Calculated properties

nickel (Fm-3m) | PBE | density of states within about 0.2 eV of the Fermi level: 1.668 states/eV per atom | mean Fermi velocity: 2.846 10⁵ m/s | spin polarisation near the Fermi level: -79.20 % | largest spin moment on one atom: 0.702 μB; vs lab value: ordered moment 0.6 μB (fcc, for Ni, 0 K, neutron diffraction)
ScGaAl2N4 (P3m1) | SevenNet-0 (machine-learned potential) (remark: without LO-TO splitting) | highest zone-center phonon frequency: 781 cm-1
BST50 (P4/mmm), biaxially strained by +3% in the (001) plane, cell otherwise fixed | PBE (remark: doubtful) | hole mass (harmonic mean over directions): 1.224 m_e
RbAgF3 (Pm-3m), -0.5% uniaxial strain along [111] | PBEsol | calculated band gap: 0.00 eV
Al3NPAs (P3m1) | PBEsol | volume: 17.6 Å³/atom
thallium arsenic selenide (R3m), biaxially strained by +2% in the (10-10) plane, cell otherwise fixed | HSE06@PBE | calculated band gap: 1.55 eV; vs lab value: unstrained Tl3AsSe3 (R3m): band gap 1.3 eV
zinc metastannate (R32), biaxially strained by +2% in the (0001) plane, cell otherwise fixed | HSE06@PBE | calculated band gap: 2.75 eV; vs lab value: ZnSnO3 (phase not stated): band gap 3.5 eV (1e+20 carriers per cm³)
gallium nitride (P-6m2) | HSEsol | calculated band gap: 0.00 eV; vs lab value: GaN (P63mc): band gap 3.34 eV
Ni4Zn (R-3m) | PBE (remark: doubtful) | net magnetic moment: 0.34 μB/atom
YSc3InN5 (Cm) | PBE | hole mass (harmonic mean over directions): 0.621 m_e
Ni2Cu3Al3 (P-6m2), at the lattice parameters of Pt2Cu3Al3 | PBE | density of states within about 0.2 eV of the Fermi level: 0.539 states/eV per atom
MoCr2Si6 (C222), +0.5% (010) biaxial strain | PBEsol | longest distance from Cr to its first shell of neighbours: 2.602 Å | strain normal to the (010) plane: -0.224 %